Calculated properties

According to r2SCAN0, Ca7Ag(O2)8 [P1] has a mean atomic volume of 12.4 Å3/atom.

According to r2SCAN+U, CrVW2O8 [C2/m] has a mean atomic volume of 10.8 Å3/atom.

According to HSE06, Ga4SiC4 [P63mc] has a mean atomic volume of 11.9 Å3/atom.

According to HSE06+D3, AlSb [F-43m] has a mean atomic volume of 28.2 Å3/atom. When it is measured, the volume is 28.86 Å³/atom (diffraction).